| crystal | space group | case | experimental value | method | result |
|---|---|---|---|---|---|
| SnGe2SiO8 | P2/m | - | - | PBEsol | unit-cell parameter a 4.423 angstrom; cell length b 2.924 angstrom; c lattice constant 8.988 angstrom; mass per unit volume 6.001 g cm⁻³; nearest-neighbor distance averaged over all atoms 1.867 angstrom; average distance from Sn to its 6 nearest neighbors 2.031 angstrom |
| Pd6GeSi2 | P3 | - | - | PBE | unit-cell parameter a 6.621 angstrom; c lattice constant 3.503 angstrom |
| Th2CeO6 | Immm | - | - | r2SCAN | unit-cell parameter a 3.928 angstrom; cell length b 5.549 angstrom; c lattice constant 11.76 angstrom; mass per unit volume 9.069 g cm⁻³; nearest-neighbor distance averaged over all atoms 2.385 angstrom; separation of the closest pair of atoms 2.375 angstrom |
| Pb3CdSSe3 | R3m | - | - | r2SCAN | unit-cell parameter a 4.246 angstrom; c lattice constant 41.58 angstrom |
| Hf2TiN3 | C2/m | - | - | PBEsol | unit-cell parameter a 13.62 angstrom; cell length b 3.124 angstrom; c lattice constant 6.233 angstrom; mass per unit volume 11.51 g cm⁻³; nearest-neighbor distance averaged over all atoms 2.168 angstrom; conventional unit cell angle β 103.4 degrees |
| SnPtSSe3 | Pm | aluminum-on-tin substitution, 12.5% Al doping | - | r²SCAN+D3(BJ) | unit-cell parameter a 5.569 angstrom; cell length b 3.734 angstrom; c lattice constant 6.425 angstrom; average nearest-neighbor distance at the 6-coordinate dopant site 2.539 angstrom; atomic volume change ΔΩ/Ω0 -2.381 % |
| TiN | P63/mmc | C substituting for N, 1 in 18 | - | PBEsol | unit-cell parameter a 2.918 angstrom; c lattice constant 5.067 angstrom; average nearest-neighbor distance at the 6-coordinate dopant site 2.105 angstrom; atomic volume change ΔΩ/Ω0 0.413 % |
| TiRuO4 | Cmmm | - | - | PBE | unit-cell parameter a 6.547 angstrom; cell length b 6.664 angstrom; c lattice constant 2.967 angstrom; mass per unit volume 5.463 g cm⁻³; nearest-neighbor distance averaged over all atoms 1.972 angstrom; separation of the closest pair of atoms 1.955 angstrom |
| AgCuIn4 | I422 | - | - | PBEsol | unit-cell parameter a 6.741 angstrom; c lattice constant 5.407 angstrom |
| FeCoPtNi | Pmmm | copper-on-cobalt substitution, 25% Cu doping | - | PBEsol | unit-cell parameter a 3.602 angstrom; cell length b 3.630 angstrom; c lattice constant 3.667 angstrom; average nearest-neighbor distance at the 12-coordinate dopant site 2.588 angstrom; atomic volume change ΔΩ/Ω0 0.627 % |
| W2MoO9 | Cmmm | - | - | PBEsol | unit-cell parameter a 7.407 angstrom; cell length b 12.80 angstrom; c lattice constant 3.803 angstrom; mass per unit volume 5.598 g cm⁻³; nearest-neighbor distance averaged over all atoms 1.901 angstrom; average distance from O to its 2 nearest neighbors 1.903 angstrom |
| ordered Ga0.6Al0.4Sb | R3m | - | - | PBE | unit-cell parameter a 4.399 angstrom; c lattice constant 53.81 angstrom; mass per unit volume 4.818 g cm⁻³; nearest-neighbor distance averaged over all atoms 2.691 angstrom; separation of the closest pair of atoms 2.687 angstrom |
| Cs3La3Si2I4 | Cc | - | - | PBE | unit-cell parameter a 10.24 angstrom; cell length b 14.52 angstrom; c lattice constant 15.59 angstrom; conventional unit cell angle β 107.4 degrees |
| ordered Ga0.5Al0.5N | Cm | - | - | PBE | unit-cell parameter a 11.66 angstrom; cell length b 3.172 angstrom; c lattice constant 7.520 angstrom |
| KO3Br | R3m | Rb substituting for K, 1 in 7 | - | r2SCAN | unit-cell parameter a 5.990 angstrom; c lattice constant 8.167 angstrom; average nearest-neighbor distance at the 9-coordinate dopant site 3.077 angstrom; atomic volume change ΔΩ/Ω0 0.875 % |
| SnGeS3Se | C2/m | - | - | LDA | unit-cell parameter a 12.30 angstrom; cell length b 6.981 angstrom; c lattice constant 7.260 angstrom |
| GeSi4 | C2/m | Ga substituting for Ge, 1 in 6 | - | PBE | unit-cell parameter a 6.759 angstrom; cell length b 3.905 angstrom; c lattice constant 16.17 angstrom; average nearest-neighbor distance at the 4-coordinate dopant site 2.436 angstrom; atomic volume change ΔΩ/Ω0 0.069 % |
| Hf3Ti3C2N4 | Cm | lead-on-titanium substitution (next to 1 C and 5 N), 1/9 substitution | - | r2SCAN | unit-cell parameter a 10.53 angstrom; cell length b 3.174 angstrom; c lattice constant 8.976 angstrom; average nearest-neighbor distance at the 6-coordinate dopant site 2.436 angstrom; atomic volume change ΔΩ/Ω0 3.715 % |
| tetragonal scheelite BiVO4 | I41/a | - | a = 5.147, c = 11.722 Å (tetragonal scheelite type); BiVO4 (pucherite, Pbcn): density = 6.57 g/cm³ | PBE | unit-cell parameter a 5.168 angstrom; c lattice constant 11.76 angstrom; mass per unit volume 6.849 g cm⁻³; nearest-neighbor distance averaged over all atoms 1.859 angstrom; separation of the closest pair of atoms 1.741 angstrom |
| ordered CoP0.5As0.5 | Pmn21 | - | - | PBEsol | unit-cell parameter a 3.314 angstrom; cell length b 5.196 angstrom; c lattice constant 5.593 angstrom; mass per unit volume 7.717 g cm⁻³; nearest-neighbor distance averaged over all atoms 2.239 angstrom; separation of the closest pair of atoms 2.189 angstrom |
| RuB2-type OsB2 | - | - | a = 4.684, b = 2.871, c = 4.075 Å (on the paper's own axes) | r2SCAN | unit-cell parameter a 2.880 angstrom; cell length b 4.692 angstrom; c lattice constant 4.082 angstrom |
| GaAl2P3 | Imm2 | - | - | PBEsol | unit-cell parameter a 3.861 angstrom; cell length b 11.59 angstrom; c lattice constant 5.459 angstrom |
| Pt2GeSi | Pmn21 | Ga substituting for Ge, 12.5% Ga | - | r2SCAN | unit-cell parameter a 3.619 angstrom; cell length b 5.742 angstrom; c lattice constant 6.049 angstrom; average nearest-neighbor distance at the 8-coordinate dopant site 2.686 angstrom; atomic volume change ΔΩ/Ω0 -0.284 % |
| ordered Ta0.5Nb0.5Ru | P4/mmm | - | - | PBEsol | unit-cell parameter a 3.031 angstrom; c lattice constant 6.772 angstrom |
| Sc4Ir7Si6 | Im-3m | - | - | r2SCAN | unit-cell parameter a 8.024 angstrom |
| TiV3O8 | Cmmm | - | - | PBE | unit-cell parameter a 6.487 angstrom; cell length b 6.521 angstrom; c lattice constant 5.749 angstrom |
| Hf3ZrCN | Amm2 | - | - | PBEsol | unit-cell parameter a 3.287 angstrom; cell length b 7.533 angstrom; c lattice constant 7.585 angstrom; mass per unit volume 11.54 g cm⁻³; nearest-neighbor distance averaged over all atoms 2.234 angstrom; separation of the closest pair of atoms 2.223 angstrom |
| rock-salt EuO | - | - | a = 5.141 Å, density = 8.21 g/cm³ | PBEsol | unit-cell parameter a 4.965 angstrom; mass per unit volume 9.115 g cm⁻³; nearest-neighbor distance averaged over all atoms 2.483 angstrom; separation of the closest pair of atoms 2.483 angstrom |
| Nb5CN4 | I4/m | - | - | PBEsol | unit-cell parameter a 6.977 angstrom; c lattice constant 4.368 angstrom |
| HgTe | - | film, in (110) orientation,, ≈7-Å-thick layer | - | PBE | unit-cell parameter a 4.699 angstrom; cell length b 6.645 angstrom; nearest-neighbor distance averaged over all atoms 2.825 angstrom; geometric thickness (center to center of the outermost atoms) 5.059 angstrom |
| SnSi7 | P-4m2 | - | - | r2SCAN | unit-cell parameter a 3.938 angstrom; c lattice constant 11.20 angstrom |
| ZrSnS2Se2 | Pm | - | - | PBE+D3(BJ) | unit-cell parameter a 5.927 angstrom; cell length b 3.692 angstrom; c lattice constant 6.557 angstrom; mass per unit volume 5.001 g cm⁻³; nearest-neighbor distance averaged over all atoms 2.581 angstrom; conventional unit cell angle β 91.46 degrees |